First-principles data

Crystal & System & Method & Calculated band gap [eV] & expt. \\
\hline
stannite CuInS4Zn2 & +2.4% strain along the [110] axis, no transverse cell relaxation & TASK & 1.70 & - \\
3R-MoTe2 & biaxially strained by +3% in the (0001) plane, cell otherwise fixed & rev-vdW-DF2 & 0.47 & unstrained MoTe2 (2H hexagonal, P63/mmc): band gap 0.83 eV \\